[mBEEF] Fe3Sn2 (No. 166), pressurized to 3 GPa: net spin moment = 1.3 μB/atom [experiment: Fe3Sn2 (R-3m): net moment 1.26 μB/atom (roughly, at 5 K, by magnetometry, on a single crystal)]
[r2SCAN-L] CuInMg2S4 (No. 121): enthalpy of formation = -1.1 eV atom⁻¹
[rVV10] AlB5N4P2 (No. 187): volume per atom = 12 A^3/atom
[GGA-PBEsol] Mn4Se8Sn (No. 166), spin-polarized, FM: average DOS within approximately ±0.4 eV of the Fermi level = 0.618 states/eV per atom, electron spin polarization in an energy window around EF = -27.31 %, largest local magnetic moment (spin contribution) = 3.333 Bohr magnetons
[r²SCAN] PdTe5 (No. 12) (remark: doubtful: it relaxed to a cell whose proportions differ from the given one's by over 8%): enthalpy of formation = -0.1 eV atom⁻¹
[r²SCAN] K2Hg2STeSe (Cm): electron effective mass = 0.17 m0
[LDA] CrMo2O8 (P-3m1), on the lattice of WMo2O8: average DOS within approximately ±0.4 eV of the Fermi level = 0.299 states/eV per atom, electron spin polarization in an energy window around EF = 99.01 %, largest local magnetic moment (spin contribution) = 1.521 Bohr magnetons
[PET-OMat-S (machine-learned potential)] Mn2InGe (P4/mmm): bulk modulus B0 = 79 GPa